DFT (r2SCAN) gives normal spinel MgAl2O4 a density of 3.577 g/cm³, a mean distance to the nearest neighbour of 1.921 Å, a lattice constant a of 8.084 Å and a mean distance from Mg to its 4 nearest neighbours of 1.940 Å. As measured, it has a density of 3.59 g/cm³ (cubic, theoretical density) and a = 8.08 Å (spinel, 299 K, X-ray diffraction).
DFT (r2SCAN) predicts that HfTa3CN3 in #38 has a density of 14.56 g/cm³, a mean distance to the nearest neighbour of 2.188 Å, a lattice constant a of 3.147 Å, a lattice constant b of 6.277 Å, a lattice constant c of 8.954 Å and a mean distance from the Ta site to its 6 nearest neighbours of 2.229 Å.
rVV10 predicts that PtSn2Se6 in #148 has a density of 6.610 g/cm³, a mean distance to the nearest neighbour of 2.618 Å, a lattice constant a of 6.747 Å, a lattice constant c of 17.33 Å and a mean distance from the Pt site to its 6 nearest neighbours of 2.570 Å.
hybrid DFT (HSE06) predicts that NaBiZr2O6 in #146 has a density of 6.214 g/cm³, a mean distance to the nearest neighbour of 2.111 Å, a lattice constant a of 5.725 Å and a mean distance from the Zr site to its 6 nearest neighbours of 2.107 Å.
DFT (r2SCAN) gives Ti2TaAl3 in #65 a density of 6.127 g/cm³, a mean distance to the nearest neighbour of 2.805 Å, a lattice constant a of 3.984 Å, a lattice constant b of 11.91 Å, a lattice constant c of 4.087 Å and a mean distance from the Ta site to its 12 nearest neighbours of 2.838 Å.
DFT (r2SCAN) predicts that Ba4BiSb3O10 in #1 has a density of 6.433 g/cm³, a mean distance to the nearest neighbour of 2.132 Å, a lattice constant a of 6.094 Å, a lattice constant b of 7.293 Å, a lattice constant c of 7.532 Å and a mean distance from Bi to its 4 nearest neighbours of 2.239 Å.
DFT (r2SCAN) predicts that Mg2NbPd2Au in #139 has a density of 9.399 g/cm³, a mean distance to the nearest neighbour of 2.786 Å, a lattice constant a of 4.127 Å, a lattice constant c of 22.88 Å, a mean distance from Pd to its 12 nearest neighbours of 2.834 Å and a mean distance from Au to its 12 nearest neighbours of 2.870 Å.
DFT (r2SCAN) predicts that TaIrPtZn in #119 has a density of 17.56 g/cm³, a mean distance to the nearest neighbour of 2.742 Å, a lattice constant a of 3.991 Å, a lattice constant c of 7.524 Å and a mean distance from the Ir site to its 12 nearest neighbours of 2.769 Å.
DFT (r2SCAN) gives HfPtNiCu in #47 a density of 14.32 g/cm³, a mean distance to the nearest neighbour of 2.677 Å, a lattice constant a of 3.783 Å, a lattice constant b of 3.790 Å, a lattice constant c of 4.009 Å and a mean distance from the Hf site to its 12 nearest neighbours of 2.731 Å.
DFT (r2SCAN) predicts that Li2YAlO4 in #121 has a density of 3.942 g/cm³, a mean distance to the nearest neighbour of 1.871 Å, a lattice constant a of 5.043 Å, a lattice constant c of 6.417 Å and a mean distance from the Y site to its 8 nearest neighbours of 2.495 Å.
DFT (r2SCAN) gives YLuO3 in Pnma a density of 7.688 g/cm³, a mean distance to the nearest neighbour of 2.193 Å, a lattice constant a of 5.854 Å, a lattice constant b of 8.254 Å, a lattice constant c of 5.576 Å and a mean distance from the Lu site to its 6 nearest neighbours of 2.206 Å.
DFT (r2SCAN) predicts that TaNbCo6 in P4/mmm has a density of 11.16 g/cm³, a mean distance to the nearest neighbour of 2.546 Å, a lattice constant a of 3.601 Å, a lattice constant c of 7.201 Å and a mean distance from the Nb site to its 12 nearest neighbours of 2.546 Å.
DFT (PBEsol) gives Ba3Bi4O9 in #155 a density of 7.577 g/cm³, a mean distance to the nearest neighbour of 2.270 Å, a lattice constant a of 6.293 Å, a lattice constant c of 26.68 Å and a mean distance from the Bi site to its 6 nearest neighbours of 2.530 Å.
DFT (r2SCAN) gives B2 RuZr in Pm-3m a density of 9.217 g/cm³, a mean distance to the nearest neighbour of 2.823 Å, a lattice constant a of 3.260 Å and a mean distance from the Zr site to its 8 nearest neighbours of 2.823 Å. As measured, it has a = 3.253 Å (diffraction).
DFT (r2SCAN) predicts that LaCo2SnSi in I4mm has a density of 7.378 g/cm³, a mean distance to the nearest neighbour of 2.485 Å, a lattice constant a of 4.079 Å, a lattice constant c of 10.92 Å and a mean distance from the Sn site to its 4 nearest neighbours of 2.522 Å.
DFT (r2SCAN) predicts that KMgBO3 in #15 has a density of 2.915 g/cm³, a mean distance to the nearest neighbour of 1.696 Å, a lattice constant a of 5.393 Å, a lattice constant b of 9.603 Å, a lattice constant c of 5.787 Å and a β of the conventional cell of 111.7 °. In experiments on KMgBO3 (P213), the density is 2.543 g/cm³ (powder, X-ray density, X-ray diffraction).
DFT (r2SCAN) predicts that ZnIn2SnAs4 in #121 has a density of 5.510 g/cm³, a mean distance to the nearest neighbour of 2.538 Å, a lattice constant a of 5.984 Å, a lattice constant c of 12.01 Å and a mean distance from the As site to its 4 nearest neighbours of 2.596 Å.
DFT (r2SCAN) gives ZnWF6 in #149 a density of 6.073 g/cm³, a mean distance to the nearest neighbour of 1.976 Å, a lattice constant a of 4.890 Å, a lattice constant c of 4.795 Å and a mean distance from the W site to its 6 nearest neighbours of 1.968 Å.
DFT (r2SCAN) gives ScHfZnGa in #99 a density of 8.245 g/cm³, a mean distance to the nearest neighbour of 2.854 Å, a lattice constant a of 3.286 Å, a lattice constant c of 6.687 Å and a mean distance from the Ga site to its 12 nearest neighbours of 3.012 Å.
DFT (r2SCAN) gives Y2Se3 in #167 a density of 4.771 g/cm³, a mean distance to the nearest neighbour of 2.831 Å, a lattice constant a of 7.177 Å, a lattice constant c of 19.42 Å and a mean distance from the Y site to its 6 nearest neighbours of 2.867 Å. In the lab, Y2Se3 (Fddd) shows a density of 5.13 g/cm³.
DFT (PBEsol) predicts that TbMnCoSi2 in #119 has a density of 7.506 g/cm³, a mean distance to the nearest neighbour of 2.421 Å, a mean distance from Mn to its 4 nearest neighbours of 2.275 Å and a mean distance from Co to its 4 nearest neighbours of 2.275 Å.
DFT (r2SCAN) gives PtBiTe in #31 a density of 11.14 g/cm³, a mean distance to the nearest neighbour of 2.745 Å, a lattice constant a of 4.251 Å, a lattice constant b of 5.563 Å, a lattice constant c of 6.706 Å and a mean distance from the Bi site to its 4 nearest neighbours of 2.852 Å. Experiment gives PtBiTe (maslovite, Pa-3) a density of 11.81 g/cm³.
DFT (r2SCAN) gives Ta4W3 in #191 a density of 17.12 g/cm³, a mean distance to the nearest neighbour of 2.717 Å, a lattice constant a of 5.211 Å, a lattice constant c of 5.260 Å and a mean distance from the W site to its 4 nearest neighbours of 2.606 Å.
DFT (r2SCAN) gives LaSH in #187 a density of 5.173 g/cm³, a mean distance to the nearest neighbour of 2.560 Å, a lattice constant a of 4.012 Å, a lattice constant c of 3.960 Å and a mean distance from the La site to its 3 nearest neighbours of 2.316 Å.
DFT (r2SCAN) predicts that half-Heusler ZrRhSb (+1.5% biaxial strain parallel to (110)) has a density of 8.256 g/cm³, a mean distance to the nearest neighbour of 2.724 Å, a shortest distance from Rh to its first shell of neighbours of 2.721 Å, a longest distance from Rh to its first shell of neighbours of 2.766 Å and a strain normal to the (110) plane of -1.264 %.
DFT (r2SCAN) gives Zr2TaRh9 in P-3m1 a density of 11.97 g/cm³, a mean distance to the nearest neighbour of 2.733 Å, a lattice constant a of 5.526 Å, a lattice constant c of 6.765 Å, a mean distance from Ta to its 12 nearest neighbours of 2.742 Å and a mean distance from Zr to its 12 nearest neighbours of 2.773 Å.
DFT (PBEsol) gives CsGaTe2 in #84 a density of 3.676 g/cm³, a mean distance to the nearest neighbour of 2.935 Å, a lattice constant a of 7.905 Å, a lattice constant c of 6.620 Å and a shortest distance from Ga to another atom of 2.630 Å.
DFT (r2SCAN) gives BaPt4O8 in #166 a density of 8.254 g/cm³, a mean distance to the nearest neighbour of 2.090 Å, a lattice constant a of 6.408 Å, a lattice constant c of 17.75 Å and a mean distance from the Pt site to its 6 nearest neighbours of 2.079 Å.
DFT (r2SCAN) predicts that InAl2NAs2 in P3m1 has a density of 4.612 g/cm³, a mean distance to the nearest neighbour of 2.223 Å, a lattice constant a of 3.805 Å, a lattice constant c of 9.551 Å and a mean distance from the N site to its 4 nearest neighbours of 2.155 Å.
DFT (r2SCAN) gives CaLaMg4 in #71 a density of 2.622 g/cm³, a mean distance to the nearest neighbour of 3.211 Å, a lattice constant a of 5.345 Å, a lattice constant b of 7.148 Å, a lattice constant c of 9.158 Å and a mean distance from the Mg site to its first shell of neighbours of 3.324 Å.
DFT (r2SCAN) predicts that Y2CO in #166 has a density of 5.574 g/cm³, a mean distance to the nearest neighbour of 2.470 Å and a mean distance from C to its 6 nearest neighbours of 2.456 Å.
DFT (r2SCAN) gives Ti2Nb in #139 a density of 6.009 g/cm³, a mean distance to the nearest neighbour of 2.816 Å, a lattice constant a of 3.434 Å, a lattice constant c of 8.841 Å and a mean distance from the Ti site to its 8 nearest neighbours of 2.849 Å.